Computed values

| compound | symmetry | case | method | volume per atom [Å³/atom] | lab value |
|---|---|---|---|---|---|
| In₂Ga₂PSb₃ | R3̄m | - | optPBE-vdW | 25.3 | - |
| octafluoronaphthalene (C₁₀F₈) | - | at 1.5 GPa | rVV10 | 11.0 | C10F8 (P21/c) at ambient pressure: volume 11.76 Å³/atom (100 K, diffraction) |
| ScCuS₂ | R3̄m | - | SevenNet-0 (machine-learned potential) | 21.9 | ScCuS2 (P3m1): volume 18.40 Å³/atom (diffraction) |
| InGa₄P₃Bi₂ | R3m | - | r2SCAN | 25.8 | - |
| CrB-type NbB | Cmcm | +0.75% biaxial strain in the (001) plane | rSCAN | 11.5 | unstrained NbB (Cmcm): volume 11.39 Å³/atom (diffraction) |
| FeZn13 | C2/m | - | PBEsol | 13.7 | volume 14.66 Å³/atom (293 K, diffraction) |
| MgNi₄Zn₃ | P4/mmm | - | optB86b-vdW | 12.2 | - |
| CsNa₂Cl₃ | P3̄m1 | - | PBEsol | 27.2 | - |